Calculated properties

PET-OMAD-S (machine-learned potential) gives MgZnSe$_{2}$ in Cm an arithmetic mean of the Voigt and Reuss shear moduli of 18.43 GPa, a Young's modulus E in the Hill approximation of 49.58 GPa, a frequency of the highest optical mode at Γ in the computed cell of 302.5 1/cm, an energy relative to the composition-weighted average of ZnSe and MgSe in their P63mc forms of 15.71 meV/atom, a Hill-averaged Poisson ratio of 0.345 and a longitudinal acoustic velocity (polycrystalline average) of 4.285 km s⁻¹.
DFT (PBEsol) gives InAl2NAs2 in I-4m2 an arithmetic mean of the Voigt and Reuss shear moduli of 35.29 GPa, a Young's modulus E in the Hill approximation of 93.05 GPa, a second-order elastic constant C$_{11}$ of 148.3 GPa, a second-order elastic constant C$_{12}$ of 71.83 GPa, a second-order elastic constant C$_{13}$ of 65.75 GPa and a second-order elastic constant C$_{33}$ of 92.58 GPa.
DFT (PBEsol) gives InSb (P = 2 GPa) an arithmetic mean of the Voigt and Reuss shear moduli of 20.77 GPa, a Young's modulus E in the Hill approximation of 54.99 GPa, a second-order elastic constant C$_{11}$ of 69.92 GPa, a second-order elastic constant C$_{12}$ of 42.88 GPa, a second-order elastic constant C$_{44}$ of 27.71 GPa and a Hill-averaged Poisson ratio of 0.323. In the lab, InSb (F-43m) at ambient pressure shows a shear modulus of 22.1 GPa (isotropic average of measured elastic constants), a C11 of 67.2 GPa (single crystal, 298 K, adiabatic), a C44 of 30.2 GPa (single crystal, 300 K) and a Poisson's ratio of 0.298 (isotropic average of measured elastic constants). In the lab, InSb (ZnS type, F-43m) at ambient pressure shows a C12 of 36.7 GPa (single crystal, adiabatic). In the lab, InSb (zincblende, F-43m) at ambient pressure shows a Young's modulus of 61.9 GPa (isotropic polycrystal average).
DFT (PBEsol) gives Mg$_{3}$ZnO$_{4}$ in P4/mmm (biaxially strained by -0.8% in the (001) plane) an arithmetic mean of the Voigt and Reuss shear moduli of 112.5 GPa, a Young's modulus E in the Hill approximation of 277.3 GPa, a second-order elastic constant C$_{11}$ of 344.2 GPa, a second-order elastic constant C$_{12}$ of 78.91 GPa and a second-order elastic constant C$_{13}$ of 108.4 GPa.
PET-OMAD-S (machine-learned potential) predicts that half-Heusler ScNiSb has an arithmetic mean of the Voigt and Reuss shear moduli of 62.88 GPa, a Young's modulus E in the Hill approximation of 158.0 GPa, a second-order elastic constant C$_{11}$ of 197.0 GPa, a second-order elastic constant C$_{12}$ of 63.72 GPa, a second-order elastic constant C$_{44}$ of 60.48 GPa and a Hill-averaged Poisson ratio of 0.257.
DFT (PBE) gives rock-salt RbBr in Fm-3m an arithmetic mean of the Voigt and Reuss shear moduli of 6.35 GPa, a Young's modulus E in the Hill approximation of 16.18 GPa, a second-order elastic constant C$_{11}$ of 27.26 GPa, a second-order elastic constant C$_{12}$ of 4.30 GPa, a second-order elastic constant C$_{44}$ of 4.17 GPa and a Hill-averaged Poisson ratio of 0.275. Measurements on it find a shear modulus of 6.5 GPa (298 K, Hill average of single-crystal elastic constants, ultrasonic), a Young's modulus of 16.71 GPa (NaCl structure, polycrystal, 298 K, Voigt-Reuss-Hill average of single-crystal constants, from single-crystal elastic constants), a C11 of 31.51 GPa (300 K), a C12 of 5 GPa (295 K), a C44 of 3.8 GPa (NaCl type, single crystal, 298 K) and a Poisson's ratio of 0.298 (isotropic average of measured elastic constants).
Stillinger-Weber (force field) gives Hg$_{4}$Te$_{3}$Se in P-43m an arithmetic mean of the Voigt and Reuss shear moduli of 15.23 GPa, a Young's modulus E in the Hill approximation of 41.01 GPa, a frequency of the highest optical mode at Γ in the computed cell of 198.0 1/cm, an energy relative to the composition-weighted average of HgTe and HgSe in their F-43m forms of 5.745 meV/atom, a Hill-averaged Poisson ratio of 0.346 and a longitudinal acoustic velocity (polycrystalline average) of 2.820 km s⁻¹.
DFT (PBEsol) gives beta-cristobalite SiO$_{2}$ in I-42d (P = 4 GPa) an arithmetic mean of the Voigt and Reuss shear moduli of 28.73 GPa, a Young's modulus E in the Hill approximation of 68.00 GPa, a second-order elastic constant C$_{11}$ of 82.22 GPa, a second-order elastic constant C$_{12}$ of -18.83 GPa and a second-order elastic constant C$_{13}$ of 33.33 GPa. In experiments on SiO2 (amorphous, fused silica) at ambient pressure, the shear modulus is 31.4 GPa. In experiments on SiO2 (amorphous, vitreous silica) at ambient pressure, the Young's modulus is 72 GPa.
DFT (PBEsol) predicts that ferroelectric LiNbO3 in R3c has an arithmetic mean of the Voigt and Reuss shear moduli of 67.21 GPa, a Young's modulus E in the Hill approximation of 169.0 GPa, a second-order elastic constant C$_{11}$ of 202.4 GPa, a second-order elastic constant C$_{12}$ of 61.22 GPa and a second-order elastic constant C$_{13}$ of 71.46 GPa. When it is measured, the shear modulus is 66.2 GPa (trigonal, single crystal, 293 K, Hill average of single-crystal constants, adiabatic, resonance), the Young's modulus is 170 GPa, the C11 is 203 GPa (trigonal, 298 K), the C12 is 53 GPa (trigonal, single crystal, 298 K) and the C13 is 75 GPa (single crystal, constant field).
DFT (PBEsol) gives Cd$_{2}$HgS$_{3}$ in P3m1 an arithmetic mean of the Voigt and Reuss shear moduli of 17.04 GPa, a Young's modulus E in the Hill approximation of 46.79 GPa, a second-order elastic constant C$_{11}$ of 90.39 GPa, a second-order elastic constant C$_{12}$ of 49.99 GPa and a second-order elastic constant C$_{13}$ of 44.09 GPa.
PET-OMAD-S (machine-learned potential) predicts that ZrTi$_{3}$N$_{4}$ in Pm-3m has an arithmetic mean of the Voigt and Reuss shear moduli of 147.8 GPa, a Young's modulus E in the Hill approximation of 370.7 GPa, a frequency of the highest optical mode at Γ in the computed cell of 637.3 1/cm, an energy relative to the composition-weighted average of TiN and ZrN in their Fm-3m forms of 65.96 meV/atom, a Hill-averaged Poisson ratio of 0.254 and a longitudinal acoustic velocity (polycrystalline average) of 8.628 km s⁻¹.
PET-OMAD-S (machine-learned potential) predicts that rock-salt LiBr in Fm-3m has an arithmetic mean of the Voigt and Reuss shear moduli of 19.05 GPa, a Young's modulus E in the Hill approximation of 47.12 GPa, a second-order elastic constant C$_{11}$ of 53.91 GPa, a second-order elastic constant C$_{12}$ of 17.80 GPa, a second-order elastic constant C$_{44}$ of 19.74 GPa and a Hill-averaged Poisson ratio of 0.237. When it is measured, the shear modulus is 15.02 GPa (NaCl structure, polycrystal, 298 K, Voigt-Reuss-Hill average of single-crystal constants, from single-crystal elastic constants), the Young's modulus is 37.67 GPa (NaCl structure, polycrystal, 298 K, Voigt-Reuss-Hill average of single-crystal constants, from single-crystal elastic constants), the C11 is 39.4 GPa (rocksalt), the C12 is 18.8 GPa (rock salt, single crystal), the C44 is 19.1 GPa (rock salt, single crystal) and the Poisson's ratio is 0.256 (298 K, isotropic value quoted from compiled elastic data).